crystal & space group & case & lab value & method & volume [Å^3/atom] \\
\hline
monoclinic Bi3 La3 Lu2 Sb3 Y1 & Cm & - & - & PET-OMAD-S (machine-learned potential) & 32 \\
monoclinic Al1 In3 La2 Te6 & Cm & - & - & GGA-PBEsol & 33 \\
rhombohedral Hg2 S2 Se3 Zn3 & R3m & - & - & r²SCAN+rVV10 & 24 \\
2H-WSe$_2$ & P6$_3$/mmc & (0001) plane strained biaxially by +1.5% & unstrained WSe2 (P63/mmc): volume 20.26 Å³/atom (diffraction) & GFN1-xTB (tight binding) & 19 \\
tetragonal Ge2 Hf1 Nb2 Ti1 & I4mm & - & - & HSE06 hybrid DFT & 18 \\
TaIr2Cu & I4/mmm & +1.6% biaxial strain in the (001) plane & - & BLYP & 16 \\
tetragonal Ba1 Ga1 Mg2 Zn1 & I4mm & - & - & PET-MAD-S 1.6 (machine-learned potential) & 26 \\
rhombohedral Cd2 Fe3 Si1 & R$\bar{3}$m & (0001) plane strained biaxially by +0.8% & - & SevenNet-0 (machine-learned potential) & 15 \\
MgGa2SnN4 & I-42m & - & - & DFT-LDA & 12 \\
tetragonal Mn2 Sn2 Sr1 & I4/mmm & - & - & r2SCAN meta-GGA & 25 \\
tetragonal Ga1 Mn1 V1 & I4mm & uniaxially strained by -0.75% along [001] & - & HSE06 hybrid DFT & 12 \\
rhombohedral Sr4 Te3 & R$\bar{3}$m & - & - & GGA-PBEsol & 40 \\
NiAu & P4/nmm & at 2 GPa & - & GGA-PBEsol & 14 \\
monoclinic S1 Se5 Te2 W4 & Cm & - & - & r²SCAN+rVV10 & 22 \\
trigonal As3 Ga5 In1 Sb3 & P3m1 & (0001) plane strained biaxially by +1.6% & - & N12 & 27 \\
tetragonal Mo1 Ru1 Si1 & I4mm & - & - & r2SCAN meta-GGA & 13 \\